We ran r²SCAN+U, at the ground state's structure on SrY2O4 (Pnma) and found that its estimated energy of the trivalent cerium 5d state below the bottom of the conduction band is 0.38 eV. We ran HSE06 on chalcopyrite AgAlSe2 (I-42d) and found that its calculated E_gap is 2.35 eV. Measurements on it find a band gap of 2.55 eV (chalcopyrite). We ran r2SCAN on CsBa₂Nb₃O₁₀ (P4/mmm) and found that its elongation of the equilibrium crystal shape is 1, its particle flatness (Wulff model) is 3.01, its fractional area of the dominant set of symmetry-equivalent faces on the Wulff polyhedron is 60 %, its Wulff-averaged surface energy is 0.475 J m-2, its formation energy of a 5 nm nanoparticle is -2.978 eV/atom and its Wulff shape sphericity Ψ is 0.74. When defect chalcopyrite ZnAl₂Te₄ (101) is calculated with r²SCAN+rVV10, the surface energy is 0.59 J m-2. When PtCuGe24Si32P6 (P1) is calculated with r2SCAN, the cell volume per atom is 20.7 Å³ per atom. We ran RPBE on HfZrRu₂ (110) (Fm3̄m) and found that its RPBE E_ads(H₂O, molecular) is -0.58 eV. We ran r2SCAN on FeAl (P4/mmm) and found that its maximum on-site magnetic moment is 2.46 μ_B, its saturation magnetic polarisation J_s is 0.00 T, its Fermi-level spin polarization magnitude is 0.00 % and its E(lowest non-FM order) − E(FM) is -111 meV per magnetic atom. As measured, FeAl (Pm-3m) has an ordered moment of 0 μB (for Fe). We ran r²SCAN+DMFT at 600 K with a fixed double counting, paramagnetic on MnNi₆As (P4/mmm) (double counting: fixed, kelvin: 600) and found that its DMFT-calculated electronic gap of the paramagnet is 0.0 eV, its maximum single-axis long-lived local moment of the paramagnetic phase from DMFT is 3.42 μ_B and its largest equal-time local moment ⟨m_z²⟩^(1/2) from dynamical mean-field theory (DMFT) is 3.61 μ_B. When MgB₄ (Pnma) is calculated with r²SCAN+rVV10, the B_0 is 166 GPa. We ran derived from HSE06, and from the study of self-trapping (r²SCAN+rVV10, with the carrier's self-interaction removed), with any spin-orbit correction on ZnSn(BO3)2 (R-3) and found that its calculated band gap (including any spin-orbit correction) minus the self-trapped hole level depth is 3.80 eV. When antiperovskite Sc₃InN (100) (Pm3̄m) is calculated with r2SCAN (remark: on the Sc2N side of (100), nearest to Sc), the r2SCAN E_act for H₂O_ads dissociation is 0.15 eV and the energy of the H₂O dissociation transition state with the r2SCAN functional is -0.65 eV. We ran r2SCAN on Mn₆AlSi (P4/mmm) and found that its elongation of the equilibrium crystal shape is 1.01, its particle flatness (Wulff model) is 1, its Wulff-averaged surface energy is 1.841 J m-2, its formation energy of a 5 nm nanoparticle is -0.045 eV/atom and its Wulff shape sphericity Ψ is 0.93.